Compound & Symmetry & Case & Functional & Remark & Highest zone-center phonon [cm⁻¹] & experiment \\
\hline
In3Al2N3As2 & R3m & at 1.5 GPa & PET-OMat-S (machine-learned potential) & without LO-TO splitting & 631 & - \\
ordered Sc0.25In0.5Al0.25N & Amm2 & - & GGA-PBEsol & without LO-TO splitting & 642 & - \\
Al4As3In2P3 & P3m1 & - & PET-OMAD-S (machine-learned potential) & without LO-TO splitting & 441 & - \\
CdO & Fm-3m & +2.4% biaxial strain in the (001) plane, other dimensions held & PET-OMat-S (machine-learned potential) & without LO-TO splitting & 234 & unstrained CdO (rocksalt, Fm-3m): highest zone-centre phonon = 262 cm⁻¹ (infrared measurements) \\